First-principles data

At the r²SCAN+SOC level, orthorhombic AgCu₃ in #59 (remark: doubtful: it includes the strain energy of another functional's geometry) shows a formation energy from the elements of 0.10 eV/atom.

At the hybrid DFT (HSE06) level, trigonal Pd₃Pt₂Si₄ in #156 (at 2.5 GPa) shows a calculated band-gap energy of 0.00 eV.

According to hybrid DFT (HSE06), tetragonal HfCaN₂ in #129 has a cell volume per atom of 15.6 Å3/atom.

At the DFT-PBEsol level, monoclinic Ca₅P₈ in #12 (+1% biaxial strain in the (001) plane) shows a cell volume per atom of 22.1 Å3/atom.

According to r²SCAN+D3(BJ), monoclinic PS₃F in #7 has an electron effective mass m* of 1.59 m_0.

According to RS-DDH, wurtzite InP in P63mc (+2.25% shear strain between [0001] and [1-100]) has a calculated minimum direct band gap of 1.182 eV. Experiment gives InP (P63mc) a band gap of 1.42 eV (nanostructure, 300 K, photoluminescence).

At the DFT-PBEsol level, tetragonal GaAlCo₂Fe₂Ti₂ in #115 shows a cell volume per atom of 11.8 Å3/atom.

At the DFT (r2SCAN) level, rhombohedral Hg₃Cd₅Se₆Te₂ in #160 (+0.75% uniaxial strain along [1-100]) (remark: doubtful: the k-mesh, or the interpolation on it, may be too coarse) shows a minimum first-shell distance around Te of 2.786 Å.

According to DFT-PBEsol, tetragonal Nb₄Ta₃Hf in #139 has a cell volume per atom of 17.9 Å3/atom.

At the r²SCAN-L level, USb in Fm-3m shows an average DOS within approximately ±0.2 eV of the Fermi level of 1.182 states/eV per atom, a mean magnitude of the group velocity on the Fermi surface of 1.361 10⁵ m/s, a spin polarization near E_F of 83.20 % and a maximum site-projected spin moment of 2.751 Bohr magnetons. Experimentally, USb (Fm-3m) has an ordered moment of 2.82 μB (rock-salt, for U, neutron scattering).

At the DFT (LDA) level, rhombohedral Zn₄SnTe₅ in #166 shows an average DOS within approximately ±0.2 eV of the Fermi level of 0.195 states/eV per atom.

At the PET-OMat-S (machine-learned potential) level, tetragonal MgWO₄ (magnesium tungstate) in #88 shows a cell volume per atom of 11.4 Å3/atom. Experimentally, MgWO4 (P2/c) has a volume of 11.00 Å³/atom (diffraction).

According to GFN1-xTB (tight binding), orthorhombic Si₄Ge₃Sn in #25 (+1.5% biaxial strain in the (010) plane) (remark: without LO-TO splitting) has a highest-frequency Γ mode without LO–TO splitting of 347 cm⁻¹.

According to DFT-PBEsol, monoclinic In₆Ag₂AuPd in #3 has a formation energy from the elements of -0.10 eV/atom.

According to DFT (r2SCAN), rhombohedral Al₉PdAg₅ in #146 (+1.2% biaxial strain in the (10-10) plane) has a unit-cell parameter c of 16.09 Å, a theoretical density of 5.616 g cm⁻³, an average nearest-neighbor distance of 2.571 Å, a minimum first-shell distance around Ag of 2.570 Å, a longest Ag–neighbour distance in the first coordination sphere of 3.169 Å and a (101̄0) out-of-plane strain of -1.049 %.

At the HISS level, rhombohedral TiAl₂MnO₆ in #146 (remark: not the ground state) shows a cell volume per atom of 9.4 Å3/atom.